## Sn3SeTe2 [P-3m1], -0.5% [0001] uniaxial strain
DFT (r2SCAN) results
lowest zone-centre optic mode frequency (negative when imaginary): -58.99 cm⁻¹

## InAl3PAs3 [Pmm2], -0.8% uniaxial strain along [001]
hybrid DFT (HSE06) results
calculated E_gap: 1.95 eV

## AgAlS2 [Amm2]
hybrid DFT (HSE06) results
calculated smallest direct gap: 1.095 eV
experiment: AgAlS2 (chalcopyrite, I-42d): band gap 3.13 eV

## Mg3Cd2ZnSe6 [P3m1]
MACE-MPA-0+D3(BJ) (machine-learned potential) results
stiffness matrix element C44: 12.38 GPa
VRH Poisson's ratio: 0.359
aggregate compressional wave velocity VP: 3.967 km s⁻¹
transverse sound velocity vt of the polycrystalline aggregate: 1.859 km s⁻¹
θD from elastic constants: 209.0 K

## HfTi5C4 [P3m1], under an applied pressure of 12 GPa
DFT (r2SCAN) results
lattice parameter along the a axis: 3.037 Å
unit-cell edge length c: 14.89 Å
calculated density: 6.504 g cm⁻³
average nearest-neighbor distance: 2.086 Å
minimum first-shell distance around Ti: 2.041 Å
maximum first-shell bond length around titanium: 2.176 Å

## Ba2Ag2ZnO2S2 [I4/mmm]
SevenNet-0+D3(BJ) (machine-learned potential) results
stiffness matrix element C44: 30.64 GPa
VRH Poisson's ratio: 0.304
aggregate compressional wave velocity VP: 4.068 km s⁻¹
transverse sound velocity vt of the polycrystalline aggregate: 2.159 km s⁻¹
θD from elastic constants: 271.1 K

## Ta2CrMn3 [R-3m], 120° spin configuration
DFT (PBEsol) results
magnetic moment per atom: 0.00 μB/atom

## MnRh5Cu2 [I4/mmm], ε_biax = +1.6% in the (100) plane, all other strains zero
DFT (r2SCAN) results
magnetic moment per atom: 0.33 μB/atom

## MnTe2 [R-3m]
PBEsol+DMFT results
maximum long-time d-shell magnetic moment in the paramagnetic phase: 3.075 μ_B
largest instantaneous d-shell moment m_inst: 3.315 μ_B

## pseudobrookite Ga2TiO5
DFT-LDA results
electron effective mass m*: 1.33 m0

## hexagonal chromium heminitride, under an applied pressure of 16 GPa
PBEsol+DMFT results
maximum long-time d-shell magnetic moment in the paramagnetic phase: 0.408 μ_B
largest instantaneous d-shell moment m_inst: 2.019 μ_B
quasiparticle mass renormalization: 1.493

## Hf2Ag2ZnF14 [C2/m]
SevenNet-l3i5 (machine-learned potential) results
lowest zone-centre optic mode frequency (negative when imaginary): 50.12 cm⁻¹

## Sr2CoAl [R3m]
DFT (r2SCAN) results
atomic volume: 31.9 Å3/atom

## C14H12O8S4 [P-1], (001) plane strained biaxially by -2%
HSE06+D3 results
lattice parameter along the a axis: 6.705 Å
b-axis lattice constant: 7.809 Å
unit-cell edge length c: 8.578 Å
calculated density: 1.703 g cm⁻³
average nearest-neighbor distance: 1.247 Å
minimum first-shell distance around C: 1.086 Å
experiment: C14H12O8S4 (P-1): a = 6.867, b = 7.878, c = 8.434 Å (single crystal, 100 K, single-crystal X-ray diffraction, on the paper's own axes)

## SiGe4C3 [I-42m], (100) plane strained biaxially by +4.5%
HSEsol results
calculated E_gap: 0.77 eV

## Pb4MnSe2Te3 [I4mm], (001) plane strained biaxially by +2.4%
hybrid DFT (HSE06) results
remark: not the ground state
atomic volume: 32.4 Å3/atom

## FeNi2 [Pnma]
DFT (PBEsol) results
calculated E_gap: 0.00 eV

## D022 VPt3 [I4/mmm]
r²SCAN+rVV10 results
magnetic moment per atom: 0.26 μB/atom
experiment: saturation moment per atom 0.025 μB (4.2 K, high-field magnetization to 150 kOe)

## BaCaTe2 [P4/mmm], same cell size and shape as BaSrTe2
DFT-LDA results
calculated smallest direct gap: 1.387 eV

## α-Ga4GeO8, -1.5% [010] uniaxial strain
MACE-MPA-0 (machine-learned potential) results
atomic volume: 11.2 Å3/atom
experiment: unstrained Ga4GeO8 (C2/m): volume 10.84 Å³/atom (diffraction)

## W2VS3Se3 [Cm], (100) plane strained biaxially by +3%
DFT-LDA results
average DOS within approximately ±0.2 eV of the Fermi level: 0.394 states/eV per atom

## CaWF6 [Fm-3m]
DFT-LDA results
atomic volume: 17.7 Å3/atom

## MnFe11Ir4 [Pm-3m], -0.8% biaxial strain in the (001) plane
PBEsol+DMFT results
maximum long-time d-shell magnetic moment in the paramagnetic phase: 3.257 μ_B
largest instantaneous d-shell moment m_inst: 3.511 μ_B

## CsNaBr2 [P4/nmm], (001) plane strained biaxially by -1.5%
mTASK results
electron effective mass m*: 0.42 m0

## WIrCo2 [Cmcm], (010) plane strained biaxially by +1.6%
DFT (r2SCAN) results
average DOS within approximately ±0.2 eV of the Fermi level: 0.492 states/eV per atom
spin polarization around the Fermi energy: 14.65 %
maximum site-projected spin moment: 1.039 μ_B

## HfSn2SiO8 [Immm]
HSE06@PBE results
calculated E_gap: 3.97 eV

## BaSr2Ti3O9 [P-3m1], +1.6% biaxial strain in the (0001) plane
DFT (r2SCAN) results
strain perpendicular to the (0001) plane: -0.887 %

## MgSc2HfN4 [P2/m]
DFT (PBEsol) results
average DOS within approximately ±0.2 eV of the Fermi level: 0.041 states/eV per atom

## Al3InP4S12Se4 [P1]
Hartree-Fock results
energy at which optical absorption first reaches 10 per micrometre: 10.26 eV
reflectance at 589 nm: 8.473 %
index of refraction n for 589 nm light: 1.821
extinction coefficient κ (λ = 589 nm): 0.000
index of refraction n for 193 nm light: 1.972
extinction coefficient κ (λ = 193 nm): 0.000

## Zr3TiS8 [R-3m], at 3 GPa
HSE06+D3 results
calculated smallest direct gap: 0.909 eV

## LiCuSe [P63/mmc]
vdW-DF3-opt2 results
stiffness matrix element C13: 22.03 GPa
stiffness matrix element C33: 41.43 GPa
stiffness matrix element C44: 7.76 GPa
VRH Poisson's ratio: 0.370
aggregate compressional wave velocity VP: 3.752 km s⁻¹
transverse sound velocity vt of the polycrystalline aggregate: 1.704 km s⁻¹

## C6H2Ga2Cl2O4 [P-1], +0.8% [100] uniaxial strain
r²SCAN+D3(BJ) results
atomic volume: 12.9 Å3/atom